When LaCo2As2 (I4/mmm) is measured, a = 4.044, c = 10.52 Å (298 K, diffraction). PBEsol predicts that LaCo2As2 [I4/mmm, tetragonal] has a mass density of 8.098 g/cc, a ⟨dNN⟩ of 2.495 Å, an a of 4.032 Å, a length of lattice vector c of 10.26 Å and an average distance from the As site to its 4 nearest neighbors of 2.324 Å. PBEsol gives ZrNbCrN3 [Imm2] a mass density of 7.441 g/cc, a ⟨dNN⟩ of 2.119 Å, an a of 3.075 Å, a lattice parameter b of 4.397 Å, a length of lattice vector c of 9.182 Å and an average distance from the Zr site to its 6 nearest neighbors of 2.216 Å. PBE gives Pd2Co3 [I4/mmm, tetragonal] a mass density of 10.13 g/cc, a ⟨dNN⟩ of 2.531 Å, an a of 2.668 Å, a length of lattice vector c of 17.94 Å and an average distance from the Co site to its 12 nearest neighbors of 2.569 Å. PBE+D3(BJ) gives VHfTaTe6 [P3m1] a mass density of 8.409 g/cc, a ⟨dNN⟩ of 2.782 Å, an a of 3.717 Å, a length of lattice vector c of 19.41 Å and an average distance from the Te site to its 3 nearest neighbors of 2.782 Å. PBEsol gives Zr2Ta [P3m1, trigonal] a mass density of 9.894 g/cc, a ⟨dNN⟩ of 2.892 Å, an a of 4.825 Å, a length of lattice vector c of 12.10 Å and a Zr-site bond distance averaged over the first neighbor shell of 3.156 Å. r2SCAN gives InB2As3 [P3m1, trigonal] a mass density of 5.399 g/cc, a ⟨dNN⟩ of 2.160 Å, an a of 3.289 Å, a length of lattice vector c of 11.86 Å and an average distance from the In site to its 4 nearest neighbors of 3.165 Å. PBEsol gives In4GaAlSb6 [P3m1, trigonal] a mass density of 5.441 g/cc, a ⟨dNN⟩ of 2.742 Å, an a of 4.510 Å, a length of lattice vector c of 22.30 Å and a Sb-site bond distance averaged over the first neighbor shell of 2.768 Å. PBEsol predicts that ordered Cd0.5Zn0.5O [P4/nmm, tetragonal] has a mass density of 6.073 g/cc, a ⟨dNN⟩ of 2.118 Å, an a of 4.076 Å, a length of lattice vector c of 6.907 Å and an average distance from the Cd site to its 4 nearest neighbors of 2.176 Å. r2SCAN+rVV10 predicts that AuN2 [Fmmm, orthorhombic] has a mass density of 8.320 g/cc, a ⟨dNN⟩ of 1.972 Å, an a of 3.022 Å, a lattice parameter b of 6.609 Å, a length of lattice vector c of 8.992 Å and an average distance from the N site to its 2 nearest neighbors of 1.972 Å. PBE gives Ba2PbZr3O9 [P4/mmm, tetragonal] a mass density of 6.679 g/cc and an a of 4.210 Å. PBEsol predicts that Au12Sn3Sb [Pmm2, orthorhombic] has a mass density of 15.89 g/cc, a ⟨dNN⟩ of 2.900 Å, an a of 4.956 Å, a lattice parameter b of 5.945 Å and an average distance from the Au site to its 12 nearest neighbors of 2.972 Å. Experiment gives RuNb (Pm-3m) a = 3.176 Å (β austenite, B2, high-temperature phase). PBEsol predicts that B2 RuNb [Pm-3m, cubic] has a mass density of 10.43 g/cc, a ⟨dNN⟩ of 2.717 Å, an a of 3.137 Å and an average distance from the Nb site to its 8 nearest neighbors of 2.717 Å. PBEsol predicts that ordered Zn0.25Cd0.75Se [P-43m, cubic] has a mass density of 5.593 g/cc, a ⟨dNN⟩ of 2.525 Å, an a of 5.975 Å and an average distance from the Se site to its 4 nearest neighbors of 2.589 Å. r2SCAN gives PbSrSn2O6 [Fm-3m, cubic] a mass density of 7.713 g/cc, a ⟨dNN⟩ of 2.206 Å, an a of 8.148 Å and an average distance from the Pb site to its 12 nearest neighbors of 2.881 Å. As measured, unstrained Si3N4 (γ (cubic spinel), Fd-3m) has a density of 4.012 g/cm³ (polycrystal). r2SCAN gives γ-Si3N4 [Fd-3m] (-1.6% biaxial strain in the (110) plane) a mass density of 4.143 g/cc, a ⟨dNN⟩ of 1.782 Å, a shortest Si–X distance (X in the first shell) of 1.746 Å, a distance from silicon to the furthest atom in its first coordination sphere of 1.868 Å and an out-of-plane strain ε⊥ for the (110) orientation of 0.520 %. PBEsol gives HfZrGe2O8 [I-4m2, tetragonal] a mass density of 6.440 g/cc, a ⟨dNN⟩ of 1.812 Å, an a of 6.690 Å, a length of lattice vector c of 6.257 Å and an average distance from the Ge site to its 4 nearest neighbors of 1.751 Å. PBE predicts that Hf2NP [R-3m, rhombohedral] has a mass density of 11.26 g/cc, a ⟨dNN⟩ of 2.385 Å, an a of 3.415 Å, a length of lattice vector c of 17.61 Å and an average distance from the Hf site to its 3 nearest neighbors of 2.303 Å. In experiments on YCo2Si2 (I4/mmm), a = 3.888, c = 9.734 Å (powder, X-ray diffraction). PBEsol gives YCo2Si2 [I4/mmm, tetragonal] a mass density of 6.146 g/cc, a ⟨dNN⟩ of 2.394 Å, an a of 3.831 Å, a length of lattice vector c of 9.679 Å and an average distance from the Si site to its 5 nearest neighbors of 2.296 Å. In experiments on CuInS2 (I-42d), the density is 4.75 g/cm³ (chalcopyrite) and a = 5.528, c = 11.08 Å (chalcopyrite, 298 K). PBEsol predicts that chalcopyrite CuInS2 [I-42d] has a mass density of 4.843 g/cc, a ⟨dNN⟩ of 2.335 Å, an a of 5.485 Å, a length of lattice vector c of 11.05 Å and an average distance from the In site to its 4 nearest neighbors of 2.487 Å. PBEsol gives Au4InP [F-43m, cubic] a mass density of 13.45 g/cc, a ⟨dNN⟩ of 2.887 Å, an a of 7.726 Å and an average distance from the P site to its 16 nearest neighbors of 3.238 Å. PBE gives SnGe3HfSiAs8 [Pm] a mass density of 4.999 g/cc, a ⟨dNN⟩ of 2.478 Å, an a of 9.858 Å, a lattice parameter b of 3.839 Å, a length of lattice vector c of 10.68 Å and a β (conventional cell) of 110.1 deg. PBE predicts that ordered Ga0.5Al0.5As [P3m1, trigonal] has a mass density of 4.327 g/cc, a ⟨dNN⟩ of 2.483 Å, an a of 4.050 Å, a length of lattice vector c of 26.65 Å and an average distance from the As site to its 4 nearest neighbors of 2.486 Å. PBE predicts that HfNbN2 [P-6m2, hexagonal] has a mass density of 11.12 g/cc, a ⟨dNN⟩ of 2.231 Å, an a of 3.049 Å, a length of lattice vector c of 5.552 Å and an average distance from the Nb site to its 6 nearest neighbors of 2.219 Å. PBEsol gives Au4Ag5In3 [P3m1] a mass density of 12.93 g/cc, a ⟨dNN⟩ of 2.822 Å, an a of 4.655 Å, a length of lattice vector c of 11.44 Å and an In-site bond distance averaged over the first neighbor shell of 2.997 Å.